DFT results

Task: estimate the DFT-PBEsol result for a Si substitutional on Al (4-fold site) in magnesium aluminate (MgAl₂O₄) (R3m) (1 in 8).
Answer: cell length a 5.679 angstrom, lattice constant c 14.54 angstrom, average distance from the dopant site to its 4 nearest neighbors 1.934 angstrom and change in average atomic volume 2.290 %

Task: estimate the DFT-PBEsol result for a (100)-oriented surface of TiZrSr₂O₆ (I4/m) (5.6 Å film).
Answer: surface energy γ 0.99 J m⁻²

Q: What does DFT-PBEsol give for Bi₃Y₈SbS₆ (P-6m2)?
A: The formation energy is -1.49 eV/atom.

Q: What does revPBE give for a (0001)-oriented surface of Rh₃Si₂ (P-3m1) (10.1 Å film) (remark: doubtful: it includes the strain energy of another functional's geometry)?
A: The surface energy γ is 1.63 J m⁻².

Q: What does DFT (r2SCAN) give for Co₂MoHfSi₂ (Pmn2₁) (remark: doubtful: it includes the strain energy of another functional's geometry)?
A: The formation energy is -0.65 eV/atom.

Q: What does DFT-PBEsol give for a Ni substitutional on Rh (4-fold site) in Rh₆MgAs₄ (P-6m2) (1 in 18)?
A: The DOS within ~0.4 eV of E_F is 0.471 states/eV per atom.

Task: estimate the SevenNet-0 (machine-learned potential) result for a neutral Ba interstitial in BaSrCd4P4 (C2/m) (30-atom cell, from the pure elements).
Answer: formation enthalpy -0.56 eV

Task: estimate the DFT-PBEsol result for a (110)-oriented surface of AlZnIr₄B₄ (C2/m) (8.5 Å film).
Answer: DOS within ~0.2 eV of E_F 0.579 states/eV per atom

Task: estimate the DFT (r2SCAN) result for Al₄Y₃LaO₁₂ (Im-3m) (remark: doubtful: it includes the strain energy of another functional's geometry).
Answer: excess enthalpy over a mechanical mixture of Pm-3m LaAlO₃ and Pm-3m YAlO₃ 3.957 meV atom⁻¹

Q: What does hybrid DFT (HSE06) give for a (110) film of ScPdSb (about 9 Å thick (on the ordered crystal's own axes), with Ta for the outermost Sb)?
A: The calculated band-gap energy is 0.00 eV.

Task: estimate the PET-OMat-S (machine-learned potential) result for fcc copper.
Answer: volume 11.8 Å^3/atom
When it is measured, the volume is 11.81 Å³/atom (diffraction).

Q: What does DFT (LDA) give for a (010)-oriented surface of Sr2PbO4-type cadmium stannate (10.0 Å film)?
A: The surface energy γ is 1.32 J m⁻².